Simulation summary

When TaSbV2O10 [Amm2, orthorhombic] is calculated with PBEsol+U, the wavenumber of the lowest-lying optical phonon at the Brillouin zone centre (negative if imaginary) is 35.38 1/cm, the average high-frequency dielectric constant is 5.050 and the polarization-averaged long-wavelength refractive index is 2.247.
We ran AM05 on In2AlPSb2 [P1] and found that its calculated band gap Eg is 0.22 eV.
When Ta4InGeN2 [P-6m2] is calculated with PET-OMat-S (machine-learned potential), the isotropic shear modulus μ (Hill approximation) is 72.51 GPa, the VRH-averaged elastic modulus E is 188.8 GPa, the single-crystal elastic constant C11 is 216.0 GPa, the single-crystal elastic constant C12 is 85.89 GPa, the single-crystal elastic constant C13 is 151.9 GPa and the single-crystal elastic constant C33 is 291.9 GPa.
When A15 PdV3 is calculated with DFT (r2SCAN) (remark: without LO-TO splitting), the highest Γ-point phonon frequency is 284 1/cm.
When PtRhHf [P63/mmc, hexagonal] is calculated with hybrid DFT (HSE06), the calculated band gap Eg is 0.00 eV.
When ScAsS2 [C2/c, monoclinic] is calculated with SevenNet-0 (machine-learned potential) (remark: doubtful: it relaxed to a cell whose proportions differ from the given one's by over 8%), the E_f is -1.00 eV/atom.
We ran MACE-MPA-0 (machine-learned potential) on Fe6Ga3Al2V [Immm] and found that its bulk modulus is 154 GPa.
When TlLi2AsS4 [I-42m, tetragonal] is calculated with optB86b-vdW, the calculated band gap Eg is 1.44 eV.
When RuLaBa2O6 [P-1, triclinic] (biaxial ε∥ = +0.5%, (100) plane) is calculated with hybrid DFT (HSE06) (remark: not the ground state), the volume per atom is 15.6 Å3/atom. Experiment gives unstrained RuLaBa2O6 (P-1) a volume of 15.59 Å³/atom (diffraction).
We ran PET-OMAD-S+D3(BJ) (machine-learned potential) on chalcopyrite MgSiAs2 [I-42d] (+1.6% biaxial strain in the (100) plane, other dimensions held) and found that its strain energy is 4.846 meV/atom and its mean in-plane stress (negative in compression) is 2.068 GPa.
When LiAgTeBr6 [R3] is calculated with rVV10 (remark: doubtful), the electron band mass is 0.92 m_e.
We ran DFT (r2SCAN) on Ca5VO6 [C2/m] (+2% uniaxial strain along [010], other dimensions held) (remark: not the ground state) and found that its highest spin magnetic moment among all atomic sites is 2.418 Bohr magnetons, its strain energy is 3.658 meV/atom and its applied uniaxial stress (σ > 0 for tension) is 4.427 GPa.
When SnInCu2Sb2 [R3m, rhombohedral] (in the unit cell of Au2InSnSb2) is calculated with PET-OMat-S (machine-learned potential) (remark: without LO-TO splitting), the highest Γ-point phonon frequency is 96 1/cm.
When Al2Y2Sc3N7 [R-3m, rhombohedral] is calculated with hybrid DFT (HSE06) (remark: without LO-TO splitting), the highest Γ-point phonon frequency is 723 1/cm.
We ran DFT (PBEsol) on In2Rh [I4/mcm, tetragonal] and found that its wavenumber of the lowest-lying optical phonon at the Brillouin zone centre (negative if imaginary) is 71.37 1/cm, its basal-plane ρe-ph at 300 K is 10.81 uOhm cm, its phonon-limited resistivity along the c axis at 300 K is 22.75 uOhm cm, its dimensionless electron–phonon coupling λel-ph is 0.571 and its electronic mean free path at T = 300 K is 8.514 nm.
When Pd3Rh [I4/mmm, tetragonal] is calculated with DFT (PBEsol) (remark: doubtful), the c-axis unscreened plasma energy is 5.253 eV.
We ran optPBE-vdW on Fr2MoAgBr6 [Fm-3m] and found that its volume per atom is 33.9 Å3/atom.
When Y2O2Te [P-3m1, trigonal] is calculated with MACE-MPA-0 (machine-learned potential), the single-crystal elastic constant C44 is 46.76 GPa, the isotropic Poisson ratio (VRH) is 0.255, the longitudinal wave velocity of the polycrystalline aggregate is 4.820 km s⁻¹, the transverse elastic wave velocity in the polycrystal is 2.766 km s⁻¹ and the elastic-constant Debye temperature TD is 340.1 K.
When K2HSeI [P21/m, monoclinic] is calculated with r2SCAN+D3(BJ)-ATM, the electron band mass is 0.36 m_e.
When Ga4Ba2Te3Se5 [Pm, monoclinic] is calculated with DFT (r2SCAN), the hole effective mass (harmonic mean over directions) is 0.753 m_e, the maximum phonon frequency at Γ (simulation cell) is 270.0 1/cm and the enthalpy of mixing ΔH_mix from the Cccm end members BaGa2Te4 and BaGa2Se4 is 12.55 meV/atom.
We ran PET-OMAD-S (machine-learned potential) on InZnPdBa [R3m, rhombohedral] (remark: without LO-TO splitting) and found that its highest Γ-point phonon frequency is 183 1/cm.
We ran PET-OMat-S (machine-learned potential) on Pt3CoCa2 [C2/m, monoclinic] and found that its isotropic shear modulus μ (Hill approximation) is 55.35 GPa, its VRH-averaged elastic modulus E is 143.0 GPa, its isotropic Poisson ratio (VRH) is 0.292, its longitudinal wave velocity of the polycrystalline aggregate is 4.108 km s⁻¹, its transverse elastic wave velocity in the polycrystal is 2.228 km s⁻¹ and its elastic-constant Debye temperature TD is 282.5 K.
We ran hybrid DFT (HSE06) on Sn2Mn2Y [I4/mmm, tetragonal] (in the unit cell of YMn2Ge2) (remark: without LO-TO splitting) and found that its highest Γ-point phonon frequency is 281 1/cm.
When Ti4Cr [I4/m] (+1.5% biaxial strain in the (001) plane) is calculated with CHGNet 0.3.0 (machine-learned potential) (remark: without LO-TO splitting), the highest Γ-point phonon frequency is 198 1/cm.